First-principles data

Formula, Space group, Case, Theory, Computed bandgap [eV], experiment
ordered In0.5Sc0.25Al0.25N, "P3m1, #156", at the lattice parameters of In2GaAlN4, DFT-LDA, 1.0, -
WMoC, Pnc2, +1% uniaxial strain along [100], r2SCAN meta-GGA, 0.0, -
Rb2MgCaF6, "Fm-3m, #225", -, HSE06@PBE, 8.9, -
rhombohedral GeSe, -, -, GLLB-SC, 0.8, "GeSe (Pnma): band gap = 1.0 eV (single crystal, optical absorption)"
ordered Sn0.75Si0.25O2, "P2/m, #10", -, B3LYP, 3.1, -
Cu3Au-type Pt3V, -, at the lattice parameters of FePt3, DFT (PBE), 0.0, -
tetragonal Al3Zr, -, -1% (001) biaxial strain, r2SCAN meta-GGA, 0.0, "unstrained Al3Zr (tetragonal, I4/mmm): band gap = 0 eV (a metal, no gap)"
ordered SnSi1.5Ge0.5C2, "P3m1, #156", -0.75% (0001) biaxial strain, DFT (PBEsol), 0.0, -
zinc-blende CdTe, -, under uniaxial strain of +1.2% in the [110] direction, GLLB-SC, 1.3, "unstrained CdTe (cubic, F-43m): band gap = 1.45 eV"
ScYSi2O7, "C2, #5", +1.5% biaxial (001) strain at constant perpendicular cell length, DFT-LDA, 4.3, -
Pt3In3Sn2, Pmm2, +1% biaxial strain in the (100) plane, DFT (PBE), 0.0, -
BiAuSe2, "P3m1, #156", at 8 gigapascals, DFT (PBEsol), 0.0, -